DFT results

According to derived from a Pourbaix diagram (r2SCAN+U, with tabulated energies of ions and oxides), Fe11 Ni12 O32 Ti1 (R32, No. 155) has a max. ΔG_pbx per Ni atom (pH 14, 0.6 to 1.5 V) of 0.24 eV.
At the derived from a Pourbaix diagram (r2SCAN+U, with tabulated energies of ions and oxides) level, MgNi3O4 (Pm-3m) shows a max. ΔG_pbx per Ni atom (pH 14, 0.6 to 1.5 V) of 0.45 eV.